DFT results

| compound | space group | case | functional | remark | result | lab value |
|---|---|---|---|---|---|---|
| Ta2MoGe2Si4 | #5 | - | PET-OMat-S (machine-learned potential) | - | shear modulus (Hill average) 120.0 GPa; Young's modulus (Hill average) 293.8 GPa; Poisson's ratio (Hill average) 0.225; longitudinal speed of sound in a polycrystal 6.170 km/s; transverse speed of sound in a polycrystal 3.676 km/s; elastic Debye temperature 492.7 K | - |
| CoSc2O | #166 | - | GGA-PBEsol | - | volume 13.2 Å³/atom | - |
| Cu3Mo13 | #38 | - | PET-MAD-S 1.6 (machine-learned potential) | - | volume 15.0 Å³/atom | - |
| C18H12N4 | P-1 | +3% biaxial strain in the (001) plane | DD-r2SCANH | - | computed band gap 3.40 eV | - |
| LaPdCuZn | #160 | -0.5% biaxial strain in the (0001) plane | HSE | - | computed band gap 0.00 eV | - |
| C18H8N4O2 | #12 | - | HSE06+D3(BJ) | without LO-TO splitting | highest zone-center phonon 3217 cm-1 | - |
| ScSb | #194 | started as NiAs type | GGA-PBEsol | - | density of states within about 0.2 eV of the Fermi level 0.245 states/eV per atom; mean Fermi velocity 5.062 10⁵ m/s; shear modulus (Hill average) 39.88 GPa; Young's modulus (Hill average) 100.9 GPa; energy relative to the rocksalt structure 8.71 meV/atom; Poisson's ratio (Hill average) 0.265 | - |
| Cu4Hf2Te5S | #8 | - | SCAN+rVV10 | - | hole mass (harmonic mean over directions) 0.259 m_e | - |
| Sr2VNbO6 | #12 | spins ferromagnetic | rev-vdW-DF2 | - | density of states within about 0.4 eV of the Fermi level 0.354 states/eV per atom | - |
| quartz (SiO2) | #152 | - | GGA-PBEsol | - | volume 12.9 Å³/atom | volume = 12.56 Å³/atom (298 K, diffraction) |
| BeCd3S4 | #121 | -1% uniaxial strain along [110] | r²SCAN | - | hole mass (harmonic mean over directions) 0.447 m_e; energy relative to the unstrained cell 0.543 meV/atom; uniaxial stress, positive in tension -0.700 GPa | - |
| CoAg2Cu3Sn6 | #156 | - | v2-sregTM | - | density of states within about 0.4 eV of the Fermi level 0.431 states/eV per atom | - |